First-principles data

YPaS2 [R-3m] was studied in DFT (r2SCAN), where its formation energy equals -2.0 eV/atom. Y2RuIn [P4/mmm] was studied in DFT (PBE), where its formation energy equals -0.5 eV/atom. Experimentally, AgO (P21/c) has a formation enthalpy of -12 kJ/mol, or -0.063 eV per atom (at 298 K). Within DFT (r2SCAN), silver(II) oxide (AgO) [I41/acd] is found to have a formation energy of -0.1 eV/atom. PtCdSb [F-43m] was studied in DFT (r2SCAN), where its formation energy equals -0.4 eV/atom. MgPtSn [F-43m] was studied in DFT (PBE), where its formation energy equals -0.7 eV/atom. GePH [P3m1] was studied in r2SCAN+rVV10, where its formation energy equals 0.1 eV/atom. In experiments on MgGeO3 (phase not stated), the formation enthalpy is -1208.3 kJ/mol (298 K). magnesium metagermanate (MgGeO3) [R32] was studied in DFT (r2SCAN), where its formation energy equals -2.3 eV/atom. LiRu3Al4 [Pmmm] was studied in DFT (r2SCAN), where its formation energy equals -0.6 eV/atom. Within DFT (PBE), RhAsO [P212121] is found to have a formation energy of -0.5 eV/atom. WO2I2 [C2/c] was studied in r2SCAN+rVV10, where its formation energy equals -1.4 eV/atom. RbAsCl6 [R-3] was studied in rev-vdW-DF2, where its formation energy equals -1.0 eV/atom. Within DFT (PBEsol), Pd5Cd4Si [P4/mmm] is found to have a formation energy of -0.5 eV/atom. LiCo2O4H [P-3m1] was studied in DFT (r2SCAN), where its formation energy equals -1.5 eV/atom. Within DFT (r2SCAN), ZnThN2 [P63/mmc] is found to have a formation energy of -1.1 eV/atom. Within r2SCAN+rVV10, TlAg2GaTe4 [I-4] is found to have a formation energy of -0.2 eV/atom. Within r2SCAN+rVV10, LaThBeSi3 [Pmm2] is found to have a formation energy of -0.7 eV/atom. AcNi2As2 [I4/mmm] was studied in DFT (r2SCAN), where its formation energy equals -0.8 eV/atom. Within DFT (r2SCAN), LuYCu2Sn2 [P3m1] is found to have a formation energy of -0.6 eV/atom. Zr2SiAs3 [P-4m2] was studied in DFT (r2SCAN), where its formation energy equals -0.9 eV/atom. Within DFT (r2SCAN), AgScO [P4/nmm] is found to have a formation energy of -2.1 eV/atom. Experiment gives YPd (phase not stated) a formation enthalpy of -190 kJ/mol (298 K, high temperature calorimetry). YPd [Pm-3m] was studied in DFT (PBE), where its formation energy equals -0.9 eV/atom. ZnHfF6 [C2/m] was studied in DFT (r2SCAN), where its formation energy equals -3.5 eV/atom. Within DFT (r2SCAN), SrCa3Pt [Cmmm] is found to have a formation energy of -0.5 eV/atom. LiNbTe2 [P63/mmc] was studied in DFT (r2SCAN), where its formation energy equals -0.8 eV/atom.